Calculated properties

| Crystal | Symmetry | lab value | Functional | Remark | Result |
|---|---|---|---|---|---|
| ordered Zr$_{2.5}$Ti$_{1.5}$MoCu | P4mm, No. 99 | - | r2SCAN | the magnetic order is undecided | largest atomic moment 0.30 μB; magnetisation 0.05 T; size of the spin polarisation at Fermi level 1 %; lead of parallel spins over the best other order 0.3 meV per magnetic atom |
| F2 In1 O4 Re1 | P1, No. 1 | - | G0W0 from r2SCAN, before the exciton | - | computed band gap by G0W0, before the exciton 5.03 eV |
| rubidium phosphide (Rb$_2$P$_3$) | Fmmm, No. 69 | - | LAK | - | density 2.74 g/cm³; energy above competing phases -56 meV/atom |
| ordered K$_{0.5}$Na$_{0.5}$YTe$_2$ | R$\bar{3}$m, No. 166 | - | r2SCAN+rVV10 | - | magnetic moment 0.00 μB per atom |
| titanium tungsten nitride (Ti$_2$WN$_3$) | P$\bar{6}$2m, No. 189 | - | r2SCAN | - | formation energy -1.31 eV per atom |
| lead copper oxide (Pb$_4$CuO$_5$) | P2$_1$/m, No. 11 | - | r2SCAN | - | computed band gap 1.27 eV |
| ilmenite-type magnesium metastannate | R$\bar{3}$, No. 148 | - | vdW-DF-cx | - | formation energy -2.21 eV per atom |
| intermetallic GdNi | Cmcm, No. 63 | formation enthalpy = -60 kJ/mol (by direct synthesis calorimetry) | PBE | - | formation energy -0.41 eV per atom |